First-principles data

Compound  Symmetry  System  Method  Remark  Result  experimental value
CoPtFe  I4mm  -  DFT (PBE)  -  cell volume per atom 13.0 Å3/atom  -
Sn<sub>2</sub>HfTiO<sub>6</sub>  I4mm  pressurized to 4 GPa  DFT (PBEsol)  -  computed min. direct gap 1.973 eV  -
δ-TaN  Fm-3m  -  r2SCAN meta-GGA  -  cell volume per atom 10.7 Å3/atom  TaN (P6/mmm): volume 11.31 Å³/atom (diffraction)
CoFe  P-6m2  -  PW91  not the ground state  magnetic moment per atom 1.97 μB per atom  CoFe (ordered CsCl type, Pm-3m): saturation moment per atom 2.5 μB (298 K, atomically ordered, approximate value)
Au2 Ge2 Nd1  I4/mmm, tetragonal  -  MACE-MPA-0 (machine-learned potential)  -  ΔE<sub>f</sub> -0.54 eV per atom  -
NaLi<sub>2</sub>F<sub>3</sub>  P2<sub>1</sub>/m  -  SevenNet-l3i5 (machine-learned potential)  -  bulk modulus B<sub>0</sub> 45 GPa  -
InAlPSb  P3m1  -  PET-OMat-S (machine-learned potential)  -  lowest q = 0 optical phonon frequency ν<sub>opt</sub> (minus sign if imaginary) 24.40 cm-1  -
GeC  -  sheet, +1.6% uniaxial strain along a shortest lattice vector, other dimensions held  PBE+D3  -  computed band gap 1.97 eV  -
HgSb<sub>3</sub>  Pm-3m  -  DFT-LDA  -  cell volume per atom 25.4 Å3/atom  -
ordered Ge<sub>0.875</sub>Sn<sub>0.125</sub>  P3m1  (0001)-plane biaxial strain: +1%  DFT-LDA  -  E<sub>strain</sub> 2.077 meV atom⁻¹; average in-plane normal stress (+ tensile, − compressive) 1.409 GPa  -
ordered Sc<sub>0.5</sub>In<sub>0.5</sub>N  P4/mmm  -  HSE03  -  computed band gap 1.49 eV  -
TiTaC2  Pmmn  +0.8% uniaxial strain along [100]  DFT (PBEsol)  without LO-TO splitting  highest-frequency Γ mode without LO–TO splitting 667 cm-1  -
BiInSeTe<sub>2</sub>  -  sheet  PBE0@PBE  -  computed min. direct gap 1.434 eV  -
monoclinic ZrO2  P21/c  -  DFT (PBEsol)  -  computed min. direct gap 3.631 eV  smallest direct gap 5.3 eV (monoclinic, electron energy loss spectroscopy)
ZrRuPtSi<sub>2</sub>  I-4m2  -  PET-OMat-S (machine-learned potential)  -  cell volume per atom 15.8 Å3/atom  -
trigonal Al$_2$GaInP$_4$  #156  ε$_{biax}$ = +3% in the (0001) plane  DFT-LDA  -  E<sub>strain</sub> 20.26 meV atom⁻¹; average in-plane normal stress (+ tensile, − compressive) 4.856 GPa  -